DFT results

- SrCaS2 in R-3m: r²SCAN+rVV10, without spin-orbit coupling, at 300 K density-of-states mass of the electrons 1.04 mₑ, density-of-states mass of the holes 1.39 mₑ
- AgCdZnTe3 in P-3m1: r²SCAN+rVV10 energy of formation -0.26 eV/atom
- V3Al8MgO16 in No. 1: r²SCAN+U bulk modulus 209 GPa
- AlAg2TlS4 (101) in No. 82: r²SCAN+rVV10 (remark: may be polar) surface energy 0.63 J/m2
- lithium niobate-type MgGeO3: DFT (r2SCAN) density 5.08 g/cm³, energy above competing phases 69 meV/atom, cohesive energy 5.08 eV/atom; vs observed: MgGeO3 (ilmenite, R-3): density = 4.97 g/cm³
- Tl in Fm-3m: DFT (r2SCAN) calculated band gap 0.00 eV; vs observed: Tl (P63/mmc): band gap = 0 eV (a metal, no gap)
- Sr2PaN3 in Fddd, (010) surface: DFT (r2SCAN) ionization energy 2.68 eV
- SnZrTl2S4 in No. 15: r²SCAN+rVV10 calculated least direct gap 1.62 eV
- Nb5Ge3B (0001) in No. 193: DFT (r2SCAN) surface energy 2.13 J/m2
- CoSeS in No. 198: DFT (r2SCAN) shear modulus 60 GPa, Young's modulus 152 GPa
- HfSc2O5 (110) in No. 63, against: GaAs: DFT (r2SCAN) semilocal ionisation energy 6.61 eV, semilocal electron affinity 1.31 eV
- ReDyNa2O6 in No. 14: DFT (r2SCAN) energy of formation -2.41 eV/atom
- Pa3LiO8 in No. 221, gap: HSE06, wavelength: 589, thickness: 500: DFT (r2SCAN) calculated Kane energy of the transition across the least direct gap 0.00 eV
- BaTa2S4 in Pbcm: r²SCAN+rVV10 shear modulus 43 GPa, Young's modulus 112 GPa
- MoBeN2 (0001) in No. 186: DFT (r2SCAN) (remark: may be polar) surface energy 2.33 J/m2
- InCuSe2 in No. 55: r²SCAN+rVV10 bulk modulus 54 GPa; vs observed: InCuSe2 (I-42d): bulk modulus = 75 GPa
- CaSrBN2H in No. 62: an estimate of Ce³⁺'s light (PBEsol ΔSCF and a learned potential's force constants) estimated Stokes shift of Ce³⁺ 0.42 eV, estimated width of each of Ce³⁺'s two emission bands at 300 K 291 meV
- CsInHfBr6 in F-43m: r²SCAN+rVV10 volume 32.9 Å³/atom
- ordered GeTe0.25Se0.75 in No. 166: r²SCAN+rVV10 volume 25.1 Å³/atom
- Sr4Sb2O in No. 107: DFT (r2SCAN) net moment 0.00 μB/atom
- MoCu3AsSe3 in No. 36: hybrid DFT (HSE06) calculated least direct gap 1.58 eV, calculated band gap with spin-orbit coupling 1.25 eV
- HfScN in No. 65: DFT (r2SCAN) shear modulus 98 GPa, Young's modulus 244 GPa
- Al4Ga3MgLi7O15 in No. 12: DFT (r2SCAN) shear modulus 104 GPa, Young's modulus 253 GPa
- Li3TaSe4 in I-43m: r²SCAN+rVV10 volume 19.6 Å³/atom
- CsCuMo3O10 in Pnma: r²SCAN+U shear modulus 25 GPa, Young's modulus 64 GPa
- triclinic TaBiO4: hybrid DFT (HSE06) calculated band gap 4.27 eV; vs observed: band gap = 3.06 eV (powder, UV-vis diffuse reflectance)
- HfCd2O4 in No. 55: hybrid DFT (HSE06) calculated band gap 2.93 eV
- Mo4Y2O15 in No. 14: DFT (r2SCAN) shear modulus 28 GPa, Young's modulus 71 GPa
- Ga2Rb2Se3 in No. 12: r²SCAN+rVV10 shear modulus 17 GPa, Young's modulus 43 GPa
- ordered GeTe0.75Se0.25 in No. 160: r²SCAN+rVV10 density 5.90 g/cm³, energy above competing phases 47 meV/atom, cohesive energy 3.36 eV/atom
- Sn3Sc2Br12 in No. 161: r²SCAN+rVV10 net moment 0.00 μB/atom
- Sc5Hf2Ta3Os10 in Immm, (152) surface: DFT (r2SCAN) work function 4.45 eV